Simulation summary

Task: estimate the PET-OMAD-S (machine-learned potential) result for ZrSc3 (Pmm2, no. 25).
Answer: atomic volume 23.1 Å3/atom

Q: What does vdW-DF2 give for Pb2MnTeO6 (Fm-3m) (remark: not the ground state)?
A: The magnetic moment per atom is 0.30 Bohr magnetons per atom.

Q: What does TM give for AuCu2Zn (I4/mmm)?
A: The E_form is -0.11 eV atom⁻¹.

Q: What does HISS give for Sr6SiGeO2 (Imm2, no. 44) (P = 2 GPa)?
A: The calculated direct gap Eg,dir is 0.660 eV.

Q: What does optB88-vdW give for LaPt4Ag (P-6m2)?
A: The density of states N(E) averaged over approximately EF ± 0.2 eV is 0.663 states/eV per atom.

Q: What does PBEsol give for Ga2FeSi (P63/mmc, no. 194) ((0001) plane strained biaxially by -3.6%) (remark: without LO-TO splitting)?
A: The ω_max(Γ) is 454 cm⁻¹.

Task: estimate the MACE-MPA-0 (machine-learned potential) result for CuHfSc2 (P4/mmm, no. 123).
Answer: atomic volume 20.0 Å3/atom

Q: What does HSE06 give for GaAl3N3As (P3m1) (-2.4% biaxial strain in the (0001) plane, other dimensions held)?
A: The calculated band gap is 0.00 eV.

Q: What does MACE-MPA-0+D3(BJ) (machine-learned potential) give for CuAlSe2 (copper aluminum selenide) (Pm, no. 6) (P = 0.5 GPa)?
A: The atomic volume is 20.1 Å3/atom.
Measurements on CuAlSe2 (I-42d) at ambient pressure find a volume of 21.54 Å³/atom (diffraction).

Task: estimate the LDA+SOC result for Pd2LaSi (R-3m, no. 166) (in the LaPd2Ga lattice).
Answer: density of states N(E) averaged over approximately EF ± 0.2 eV 0.590 states/eV per atom and mean Fermi velocity ⟨vF⟩ 5.074 10⁵ m/s

Q: What does r2SCAN give for Fe3Mn (Pm-3m, no. 221)?
A: The lowest Γ-point phonon frequency excluding acoustic modes (imaginary reported as negative) is 200.9 cm⁻¹.

Task: estimate the r2SCAN result for PtNb2 (I4/mcm, no. 140) ((001) plane strained biaxially by +1.6%).
Answer: out-of-plane strain normal to (001) -0.893 %

Q: What does HSE06 give for TlY2RbTe4 (P-6m2, no. 187)?
A: The calculated direct gap Eg,dir is 2.681 eV and the directionally averaged hole effective mass (harmonic mean) is 0.547 m_0.

Q: What does HSE06+D3 give for ordered Sr0.5Ca0.5I2 (P2/m, no. 10) ((100) plane strained biaxially by -2%)?
A: The lowest Γ-point phonon frequency excluding acoustic modes (imaginary reported as negative) is 36.64 cm⁻¹.

Task: estimate the PBEsol+SOC result for Al4GdY (F-43m, no. 216).
Answer: calculated band gap 0.00 eV

Task: estimate the LDA result for Co3ScB2 (P6/mmm, no. 191) (uniaxially strained by +2% along [11-20]).
Answer: atomic volume 9.8 Å3/atom
In the lab, unstrained Co3ScB2 (P6/mmm) shows a volume of 10.27 Å³/atom (diffraction).

Task: estimate the rVV10 result for SbOF (P21).
Answer: average distance from the Sb site to its 3 nearest neighbors 2.080 Å

Task: estimate the PBEsol+DMFT result for Mo2LaSi2C (P4/mmm, no. 123).
Answer: largest screened d-shell local moment in the paramagnetic phase 0.126 μ_B, maximum instantaneous local moment of a d shell 1.724 μ_B and quasi-particle mass in units of the bare band mass 1.102

Task: estimate the PBEsol+DMFT result for W2Cr (C2/m, no. 12).
Answer: largest screened d-shell local moment in the paramagnetic phase 0.146 μ_B, maximum instantaneous local moment of a d shell 1.894 μ_B and quasi-particle mass in units of the bare band mass 1.131

Task: estimate the LDA result for Al2LiNaSe4 (I-4, no. 82).
Answer: directionally averaged hole effective mass (harmonic mean) 0.594 m_0

Task: estimate the PBEsol result for Na2SnF6 (sodium hexafluorostannate(IV)) (P-31m, no. 162).
Answer: E_form -2.69 eV atom⁻¹

Task: estimate the PBEsol result for ordered Cs1.5Na1.5P (R-3m, no. 166).
Answer: atomic volume 37.0 Å3/atom

Task: estimate the r2SCAN+D3(BJ) result for Cs6OS2 (P-3m1, no. 164).
Answer: total (electronic + ionic) dielectric constant 18.2

Q: What does rVV10 give for Sb3AsO4F4 (P1, no. 1)?
A: The mean nearest-neighbour (NN) distance of antimony for a coordination number of 3 is 2.044 Å.

Q: What does WC give for NbO2 (Pa-3)?
A: The calculated band gap is 0.00 eV.
Experiment gives NbO2 (I41/a) a band gap of 0.88 eV.

Q: What does rVV10 give for VZrI6 (P-31m, no. 162) (P = 8 GPa) (remark: not the ground state)?
A: The atomic volume is 29.4 Å3/atom.

Q: What does r2SCAN give for NiCu (P-6m2)?
A: The calculated band gap is 0.00 eV.

Task: estimate the PET-MAD-S 1.6 (machine-learned potential) result for zircon-type lutetium vanadate (uniaxially strained by -1% along [110]).
Answer: atomic volume 12.7 Å3/atom
In experiments on unstrained LuVO4 (I41/amd), the volume is 12.80 Å³/atom (298 K, diffraction).

Task: estimate the PBEsol result for Mo3WTa (I4mm, no. 107).
Answer: E_form -0.12 eV atom⁻¹

Q: What does r2SCAN give for Zn5Zr (Cmmm, no. 65)?
A: The D_calc is 7.403 g/cm³, the avg. NN distance rNN is 2.666 Å, the unit-cell parameter a is 4.025 Å, the lattice parameter b is 11.29 Å, the cell length c is 4.127 Å and the average distance from the Zr site to its 12 nearest neighbors is 2.851 Å.

Q: What does vdW-DF3-opt1 give for PbAsO2I (Cmcm, no. 63)?
A: The me* is 0.27 m_0.

Q: What does r2SCAN give for In2Zn2MgO6 (R3m, no. 160) ((11-20) plane strained biaxially by +2%)?
A: The atomic volume is 13.0 Å3/atom.